Simulation summary

r2SCAN gives ScCrO4H2 [Fdd2] a volume of 8.5 Å³ per atom.
r2SCAN gives W2Pr2RaO10 [Ccce] a volume of 15.6 Å³ per atom.
r2SCAN+rVV10 predicts that TaTlF6 [R-3] has a volume of 15.4 Å³ per atom.
r2SCAN+rVV10 gives SnHgNa2Se4 [I-42m] a volume of 30.2 Å³ per atom.
r2SCAN+U gives SrFeScO4 [C2/m] a volume of 12.0 Å³ per atom.
When In2SrP2 (P63/mmc) is measured, the volume is 25.86 Å³/atom (90 K, diffraction). PBE gives In2SrP2 [P63/mmc] a volume of 26.9 Å³ per atom.
r2SCAN+rVV10 predicts that Tl2LiO2F3 [R-3m] has a volume of 15.4 Å³ per atom.
r2SCAN gives CoCuNa2F6 [P21/c] a volume of 11.3 Å³ per atom.